Computed values

We ran PBE0 on AlO(OH) (Pmn21) and found that its atomic volume is 7.0 Å3/atom. As measured, it has a volume of 7.05 Å³/atom (diffraction).
We ran BLYP on pyrite-type NiSe2 and found that its atomic volume is 19.3 Å3/atom. Experiment gives it a volume of 17.67 Å³/atom (diffraction).
We ran vdW-DF-cx on Cu4O3 (I41/amd) and found that its atomic volume is 11.9 Å3/atom. Experimentally, Cu4O3 (I41/amd) has a volume of 12.09 Å³/atom (diffraction).
When NaAlGe (P4/nmm) is calculated with vdW-DF2, the lattice parameter a is 4.270 angstrom and the c is 7.498 angstrom. In the lab, it shows a = 4.164, c = 7.427 Å (diffraction).
When NaCeP2Se6 (P21/c) (on the r2SCAN+rVV10 structure) is calculated with PBEsol-1/2, the calculated VBM–CBM gap is 0.14 eV.
We ran BEEF-vdW on demicheleite-(I) (BiSI) and found that its lattice parameter a is 9.024 angstrom, its lattice parameter b is 4.245 angstrom and its c is 11.168 angstrom. Experiment gives it a = 8.46, b = 4.14, c = 10.15 Å (diffraction, on the paper's own axes).
We ran PBE0 on K2SiO3 (P21/c) (remark: it relaxed far from the starting structure) and found that its formation enthalpy is -2.41 eV atom⁻¹. When K2SiO3 (phase not stated) is measured, the formation enthalpy is -372.5 kcal/mol (298 K).
When Y3Fe5O12 (yttrium iron oxide) (Ia-3d) is calculated with revPBE+D3, the magnetization M is 0.25 μB/atom. In experiments on it, the saturation moment per atom is 0.248 μB (garnet, spontaneous moment extrapolated to 0 K).
When Sc3CrO6 (scandium chromium oxide) (R-3) is calculated with PET-OMat, harmonic, on a structure that the potential relaxed and DFT didn't (remark: without LO-TO splitting), the highest Γ-point phonon frequency is 665 cm^-1.
We ran DFT-PBEsol on the Lu-Ag compound LuAg2 (I4/mmm) and found that its atomic volume is 19.5 Å3/atom.
We ran BLYP on Eu2ZnGe2OS6 (P-421m) and found that its lattice parameter a is 9.624 angstrom and its c is 6.313 angstrom. In the lab, Eu2ZnGe2OS6 (P-421m) shows a = 9.397, c = 6.159 Å (powder XRD).
When Heusler Ru2TiSn (Fm-3m) is calculated with optB88-vdW, the atomic volume is 15.5 Å3/atom.